Ir3La [R-3m] (uniaxially strained by +1% along [1-100]) was studied in r²SCAN, where its computed band gap equals 0.00 eV. Experiment gives unstrained Ir3La (R-3m) a band gap of 0 eV (a metal, no gap).
SrTiO3 [P4mm] (+1.6% biaxial strain in the (001) plane) was studied in MACE-MPA-0 (machine-learned potential) (remark: doubtful: the cell's symmetry or starting geometry may have kept it from a lower structure), where its volume equals 12.5 Å³/atom. As measured, unstrained SrTiO3 (Pm-3m) has a volume of 11.91 Å³/atom (diffraction).
Ti3SiC4 [P-43m] was studied in GGA-PBE, where its mean electron mass equals 0.69 m_e.
Within GGA-PBEsol, In2PAs [P-4m2] is found to have a volume of 26.8 Å³/atom.
Within PBE+D3(BJ), Mo2SSe3 [P-3m1] (P-3m1 order with 5% unlike pairs) is found to have an energy relative to the P3m1 order of 1.490 meV/atom.
Al3Ga3NAs5 [Pmm2] (under biaxial strain of +0.8% in the (001) plane) was studied in GGA-PBE, where its lattice constant a equals 3.964 Å, its lattice constant b equals 3.964 Å, its lattice constant c equals 16.40 Å, its density equals 4.373 g/cm³, its mean distance to the nearest neighbour equals 2.389 Å and its shortest distance from Ga to its first shell of neighbours equals 2.182 Å.
Within GGA-PBEsol, TiHfO4 [C2] (under biaxial strain of -2% in the (001) plane) is found to have a longest distance from Ti to its first shell of neighbours of 1.980 Å and a strain normal to the (001) plane of 2.760 %.
Within HSE03, NbBiCl8 [C2/m] (lattice parameters set to BiNbBr8 values) is found to have a computed band gap of 1.13 eV.
Co3Fe3Si2 [R3m] was studied in GGA-PBEsol (remark: doubtful), where its density of states within about 0.2 eV of the Fermi level equals 0.443 states/eV per atom and its spin polarisation near the Fermi level equals -1.40 %.
Au8CuAg3 [C222] was studied in r²SCAN, where its density equals 13.82 g/cm³, its mean distance to the nearest neighbour equals 2.694 Å, its lattice constant a equals 5.463 Å, its lattice constant c equals 8.867 Å and its mean distance from the Au site to its first shell of neighbours equals 3.151 Å.
Sn7Si5 [P3m1] was studied in SevenNet-l3i5 (machine-learned potential) (remark: without LO-TO splitting), where its top optical phonon equals 394 cm-1.
Ni2PAsS2 [P21] (under biaxial strain of +2% in the (001) plane) was studied in r²SCAN, where its density of states within about 0.4 eV of the Fermi level equals 0.502 states/eV per atom.
PtCrTi2 [Fm-3m] (lattice parameters set to Ti2MoPt values) was studied in r²SCAN (remark: doubtful), where its density of states within about 0.2 eV of the Fermi level equals 0.246 states/eV per atom.
Within PBE+D3(BJ), GaB3N3Sb [Pmm2] is found to have a density of states within about 0.2 eV of the Fermi level of 0.117 states/eV per atom.
Within GGA-PBEsol, MoWN2 [P3m1] (under biaxial strain of +0.75% in the (11-20) plane) is found to have a computed band gap of 0.00 eV.
In2ScAlN4 [P3m1] was studied in PET-MAD-S 1.6 (machine-learned potential), where its shear modulus (Hill average) equals 59.97 GPa, its Young's modulus (Hill average) equals 158.9 GPa, its elastic constant C11 equals 235.0 GPa, its elastic constant C12 equals 109.3 GPa, its elastic constant C13 equals 107.5 GPa and its elastic constant C33 equals 239.0 GPa.
MoSeTe [P3m1] (under biaxial strain of +0.75% in the (0001) plane) was studied in rev-vdW-DF2, where its strain normal to the (0001) plane equals -0.405 %.
Within GGA-PBEsol, Ni3Pt3CoMn [P-4m2] is found to have a density of states within about 0.2 eV of the Fermi level of 1.019 states/eV per atom, a spin polarisation near the Fermi level of -54.68 % and a largest spin moment on one atom of 3.501 μB.
Within GGA-PBEsol, Ca6MgTl [R-3m] is found to have a density of states within about 0.2 eV of the Fermi level of 0.847 states/eV per atom.
2H-SiC [P63mc] (+0.75% shear strain between [1-100] and [0001]) was studied in GGA-PBEsol, where its mean distance to the nearest neighbour equals 1.883 Å, its shortest distance from Si to its first shell of neighbours equals 1.882 Å and its longest distance from Si to its first shell of neighbours equals 1.898 Å.
GeSe [Fm-3m] (on the lattice of SnSe) was studied in HSE, where its computed band gap equals 0.73 eV. When unstrained GeSe (orthorhombic, Pnma) is measured, the band gap is 1.16 eV.
antifluorite PbMg2 was studied in DFT-LDA, where its longitudinal speed of sound in a polycrystal equals 3.765 km/s, its transverse speed of sound in a polycrystal equals 2.189 km/s and its elastic Debye temperature equals 243.9 K. When it is measured, the Debye temperature is 275 K (from elastic constants, from measured elastic constants).
ReMo2WS8 [Pmm2] was studied in DFT-LDA (remark: doubtful: it includes the strain energy of another functional's geometry), where its energy of formation equals -0.93 eV/atom.
Within GGA-PBE, TiTaNi2Al4 [Pmm2] (+2.25% shear strain between [001] and [010]) (remark: doubtful: it includes the strain energy of another functional's geometry) is found to have an energy relative to the unstrained cell of 0.686 meV/atom.
Ti4AlC2Sn [P-6m2] was studied in r²SCAN, where its density of states within about 0.2 eV of the Fermi level equals 0.331 states/eV per atom.
m-ZrO2 (uniaxially strained by +1% along [001]) was studied in DFT-LDA, where its mean electron mass equals 1.41 m_e.
SnC3O8 [C2] was studied in PBE0@PBE, where its computed band gap equals 5.62 eV.
FeCl2 [C2/m] was studied in rVV10 (remark: not the ground state), where its mean distance from the Fe site to its 6 nearest neighbours equals 2.486 Å.
NiCoSi2P2 [R3m] was studied in MACE-MPA-0 (machine-learned potential), where its volume equals 13.1 Å³/atom.
Within PET-OMat-S (machine-learned potential), AlCuRu [F-43m] is found to have a bulk modulus of 149 GPa.
Hf2AlAgO6 [P4/mmm] was studied in GGA-PBE (remark: doubtful), where its density of states within about 0.2 eV of the Fermi level equals 0.163 states/eV per atom.
hcp Mg [P63/mmc] (external pressure of 8 GPa) was studied in r²SCAN, where its lowest optical phonon at the zone centre (negative if imaginary) equals 156.5 cm⁻¹.